Q: What does DFT (LDA) give for NaAgCuF₄ in Pc (under +6.75% shear between [010] and [001]) (remark: doubtful)?
A: The calculated bandgap energy is 0.37 eV.

Q: What does DFT-PBEsol give for Mg4Se3S in Pm-3m (+1.2% shear strain between [001] and [110])?
A: The calculated bandgap energy is 1.91 eV.

Q: What does GLLB-SC give for novgorodovaite (CaCH₂O₃Cl) (biaxially strained by -1.5% in the (001) plane, cell otherwise fixed)?
A: The calculated bandgap energy is 5.85 eV.

Task: estimate the DFT-r2SCAN result for Sn₃Te₂ in P2₁/m.
Answer: calculated bandgap energy 0.00 eV

Q: What does GW (G₀W₀@PBE) give for scandium orthoniobate in P4̄m2 (at 2 GPa)?
A: The calculated bandgap energy is 3.01 eV.
Measurements on ScNbO4 (P2/c) find an optical gap of 4.8 eV (from a fit with excitons, not a Tauc plot, at room temperature, by diffuse reflectance, on a powder).

Q: What does HSE06@PBE give for PbGeO₂ in Cm?
A: The calculated bandgap energy is 2.34 eV.

Q: What does DFT-PBE give for tetragonal hafnium(IV) oxide?
A: The calculated bandgap energy is 4.81 eV.
As measured, HfO2 (amorphous) has a band gap of 5.7 eV (electron energy loss spectroscopy).

Q: What does DFT-r2SCAN give for an isolated sheet of TaSSe?
A: The calculated bandgap energy is 0.00 eV.